r2SCAN run on Mg3MoN4 (space group Pmn21), -0.75% biaxial strain in the (010) plane finished: E_strain = 1.038 meV atom⁻¹, mean in-plane stress (negative in compression) = -1.515 GPa
rev-vdW-DF2 run on VHfNbS6 (space group R3) finished: volume per atom = 19.4 Å³ per atom
PET-OMat-S (machine-learned potential) run on Co2PtAl4 (space group R-3m), R-3m ordering, 50% unlike pairs finished: v_t (polycrystal) = 3.338 km/s, Θ_D (elastic) = 459.7 K
GLLB-SC run on PbIn2SnO6 (space group R-3), P = 1.5 GPa (remark: doubtful) finished: hole effective mass (harmonic mean over directions) = 1.575 m_0
mBJ run on Cu2InAlO4 (space group P2/m), at 3 GPa (remark: doubtful) finished: hole effective mass (harmonic mean over directions) = 1.341 m_0
rVV10 run on C7H4I2Se (space group P21/m) finished: modulus of rigidity (Hill average) = 5.22 GPa, Hill Young's modulus E_H = 13.99 GPa, isotropic Poisson ratio (VRH) = 0.341
MACE-MPA-0 (machine-learned potential) run on Zr3PtNiAgAl3 (space group P-62c) finished: volume per atom = 17.6 Å³ per atom
r2SCAN run on Sr2PbO4 (space group I4/mmm) finished: volume per atom = 16.3 Å³ per atom [measured: Sr2PbO4 (Pbam): volume 15.47 Å³/atom (diffraction)]
BLYP run on TiMnRuAl (space group F-43m), noncoplanar tetrahedral spin state finished: maximum atom-resolved spin moment = 1.751 μ_B
PET-OMat-S (machine-learned potential) run on B20 CoGe (space group P213), -2.4% biaxial strain in the (001) plane finished: E_strain = 10.70 meV atom⁻¹, mean in-plane stress (negative in compression) = -5.932 GPa
MACE-MPA-0 (machine-learned potential) run on Ba2FeCoO6 (space group Fm-3m) (remark: without LO-TO splitting) finished: maximum zone-center phonon frequency (no LO-TO splitting) = 323 cm⁻¹
PBEsol run on V3Cr3Sb2 (space group R32), on the lattice of V3Mo3Sb2 finished: near-Fermi-level density of states (DOS, window half-width ≈ 0.2 eV) = 0.833 states/eV per atom, near-E_F spin polarization = 4.19 %, maximum atom-resolved spin moment = 0.696 μ_B
PET-OMAD-S (machine-learned potential) run on ordered Ge1.25Si1.75C (space group Pm), P = 15 GPa finished: volume per atom = 13.8 Å³ per atom
HISS run on ordered Sr3Al0.5Ga0.5O (space group P4/mmm), P4/mmm ordering, 67% unlike pairs finished: near-Fermi-level density of states (DOS, window half-width ≈ 0.4 eV) = 0.572 states/eV per atom
PET-OMat-S (machine-learned potential) run on Ti2W5 (space group Fmmm), -1.5% biaxial strain parallel to (001) finished: E_strain = 8.442 meV atom⁻¹, mean in-plane stress (negative in compression) = -5.778 GPa
Stillinger-Weber (force field) run on Hg3STe2 (space group P3m1) finished: bulk modulus B = 49 GPa